As measured, TaYO4 (P2/c) has a = 5.108 Å (powder XRD, on the paper's own axes).
Task: estimate the GGA-PBE result for M'-TaYO₄ (P2/c, No. 13).
Answer: lattice parameter along the a axis 5.145 Å, length of lattice vector b 5.536 Å and unit-cell edge length c 5.333 Å

Task: estimate the r2SCAN meta-GGA result for a (110) surface slab of InSb (about 9 Å thick).
Answer: calculated bandgap energy 0.97 eV

Q: What does GGA-PBEsol give for Al substituting for Pb in In4Sn3Pb (I-42m) (1 in 4)?
A: The lattice parameter along the a axis is 8.271 Å, the unit-cell edge length c is 6.258 Å, the average bond length at the dopant site (6 nearest neighbors) is 2.959 Å and the relative change in mean atomic volume is -1.332 %.

Q: What does MACE-MPA-0 (machine-learned potential) give for ZrTi2TaSi8 (Pmm2)?
A: The Voigt–Reuss–Hill shear modulus is 105.1 GPa, the polycrystalline Young's modulus (Hill) is 256.5 GPa and the Hill-averaged Poisson ratio is 0.220.

Task: estimate the PBE+D3(BJ) result for an isolated sheet of trigonal Ga₂TeSe (P3m1, No. 156) (3 layers) (remark: doubtful).
Answer: ionization potential 5.18 eV

Task: estimate the GGA-PBE result for the (111) surface plane of L12 Cu₃Al (6.4 Å film).
Answer: surface energy 1.26 J m-2

Q: What does GGA-PBE give for the (11-20) surface plane of rhombohedral AlAgAu (R3m, No. 160) (7.4 Å film)?
A: The calculated bandgap energy is 0.00 eV.

Q: What does GGA-PBEsol give for the (11-20) surface plane of rhombohedral AlGaSb₂ (R3m, No. 160) (4.4 Å film)?
A: The electron affinity (EA) is 3.88 eV.

Q: What does r2SCAN meta-GGA give for orthorhombic GeSiO₄ (C222₁, No. 20)?
A: The lattice parameter along the a axis is 7.035 Å, the length of lattice vector b is 7.046 Å, the unit-cell edge length c is 6.940 Å, the ρ is 3.180 g/cc, the average distance from each atom to its closest neighbor is 1.641 Å and the minimum interatomic distance is 1.622 Å.

Q: What does GGA-PBE give for the Ca_{Zr} defect in orthorhombic Zr (Cmcm, No. 63) (under -1.5% of biaxial strain in the (10-10) plane, 6.25% Ca)?
A: The density of states within about 0.4 eV of the Fermi energy is 1.108 states/eV per atom.

Q: What does r2SCAN meta-GGA give for the neutral V_{Fe} defect in cubic TiFe (Pm-3m, No. 221) (32-atom cell, Ti-rich) (remark: doubtful: it includes the strain energy of another functional's geometry)?
A: The defect formation energy is 0.99 eV.

Task: estimate the HSE06 hybrid DFT result for BaSrTiSnO6 (Pmm2).
Answer: calculated largest spacing between adjacent energy levels near the Fermi level 4.772 eV and calculated E_LUMO − E_HOMO 4.772 eV